HSE run on monoclinic ordered Hf₀.₅Ti₀.₅O₂ in C2, no. 5 finished: calculated electronic band gap = 3.80 eV; vs measured: Hf0.5Ti0.5O2 (orthorhombic, Pbcn): optical gap = 3.42 eV (film, as deposited, indirect allowed transition, XPS Hf:Ti 0.48:0.52, optical absorption)
r²SCAN run on orthorhombic EuSn₂₂WO₄₈ in Cmm2, no. 35 finished: calculated electronic band gap = 0.00 eV
HSE run on orthorhombic BeSiN2 in Pna21 finished: calculated electronic band gap = 6.50 eV
r2SCAN+rVV10 run on KLa7Pt2Rh2Te6 in P-3m1 finished: calculated electronic band gap = 0.00 eV
r²SCAN run on monoclinic Mg₄BeGa₆Al₄Te₂₀ in C2, no. 5 finished: calculated electronic band gap = 1.90 eV
GW (G0W0 from r2SCAN) run on Ba2BiInS5 in Cmc21, start: r²SCAN finished: calculated electronic band gap = 2.59 eV; vs measured: band gap = 1.55 eV
r²SCAN run on NbFeGe2 in Pbam finished: calculated electronic band gap = 0.00 eV
HSE run on monoclinic CsLaTh₂O₆ in P2₁/m, no. 11 finished: calculated electronic band gap = 4.45 eV
HSE run on monoclinic ZnP₂Cl in P2₁/c, no. 14 finished: calculated electronic band gap = 2.39 eV
HSE run on SnSi5 in C2/m finished: calculated electronic band gap = 0.90 eV
HSEsol run on triclinic BaTiO₃ in P-1, no. 2 finished: calculated electronic band gap = 5.83 eV; vs measured: BaTiO3 (tetragonal perovskite): band gap = 3.2 eV (approximate value)
HSE run on orthorhombic NbO(AsO₄) in Pnma, no. 62 finished: calculated electronic band gap = 5.00 eV
HSE run on trigonal LiGaSe₂ in P3m1, no. 156 finished: calculated electronic band gap = 0.99 eV; vs measured: LiGaSe2 (Pna21): band gap = 3.66 eV (at 80 K, from the optical absorption edge, on a single crystal)
HSE run on trigonal Mg₂ZnO₃ in P-3m1, no. 164 finished: calculated electronic band gap = 5.03 eV
r2SCAN+rVV10 run on Ac4Si2AsO8Br in P21/m finished: calculated electronic band gap = 2.56 eV
HSE run on tetragonal SrAg₂O₂ in P4₁2₁2, no. 92 finished: calculated electronic band gap = 2.59 eV
HSE run on trigonal ordered Ge₀.₅Si₀.₅ in P3₁12, no. 151 finished: calculated electronic band gap = 1.92 eV; vs measured: Ge0.5Si0.5 (alloy, amorphous): optical gap = 1.45 eV (film, hydrogenated a-Si,Ge:H, about 50 at.% Ge, glow discharge, Tauc plot)
HSE run on rhombohedral MgZrF₆ in R-3, no. 148 finished: calculated electronic band gap = 9.26 eV
r2SCAN+rVV10 run on monoclinic Tm₁₁Sb₂Te₂₀ in P2/m, no. 10 (remark: 4f levels left out) finished: calculated electronic band gap = 0.00 eV
r²SCAN run on tetragonal Ru₃Al₂Te in P4/nmm, no. 129 finished: calculated electronic band gap = 0.00 eV
r2SCAN+rVV10 run on orthorhombic La₃NTe₃ in Cmce, no. 64 finished: calculated electronic band gap = 1.01 eV
r²SCAN run on triclinic Na₄Sb₂O₅ in P1, no. 1 finished: calculated electronic band gap = 2.73 eV
HSE run on CuZnPS4 in I-4 finished: calculated electronic band gap = 3.23 eV
TASK run on rhombohedral CoAlO₃ in R32, no. 155 finished: calculated electronic band gap = 1.65 eV